monoclinic AlNbO4 (space group C2/m) was studied in r²SCAN, where its density equals 4.31 g/cm³, its energy above competing phases equals 51 meV/atom and its cohesive energy equals 6.60 eV/atom.
Within r²SCAN, O₄Rb₂TiZn (space group Pc) is found to have a theoretical band gap of 4.2 eV.
Within r²SCAN, N₃YZr₂ (space group I4/mmm) is found to have a density of 6.77 g/cm³, a cohesive energy of 6.90 eV/atom and a states at Fermi level of 0.25 per eV per atom.
RbCa2Nb3O10 (space group P4/mmm) was studied in r²SCAN, where its density-of-states mass of the electrons equals 0.91 mₑ, its electron mass in the lightest direction equals 0.31 mₑ, its electrons' distance to the next band at their edge equals 0.11 eV, its density-of-states mass of the holes equals 9.28 mₑ, its hole mass in the lightest direction equals 2.33 mₑ and its holes' distance to the next band at their edge equals 0.00 eV.
B33 HfNi (space group Cmcm) was studied in r²SCAN, where its energy above competing phases equals -76 meV/atom and its states at Fermi level equals 0.56 per eV per atom.
Within r²SCAN, for the best-conducting or the mean polarisation, C₄RuSc₃ (space group Immm) (wavelength: 633, thickness: 10) is found to have an energy of the lowest plasmon for the best-conducting or the mean polarisation of 11.35 eV.
Sr2PbO4 (space group Pbam) was studied in HSE, where its energy of formation equals -2.1 eV per atom. When it is measured, the formation enthalpy is -1565 kJ/mol, or -2.317 eV/atom (powder, 298.15 K, isoperibol solution calorimetry in 6M HCl).
PdS₂Tl₂ (space group Pbam) was studied in r²SCAN+rVV10, where its energy of formation equals -0.4 eV per atom.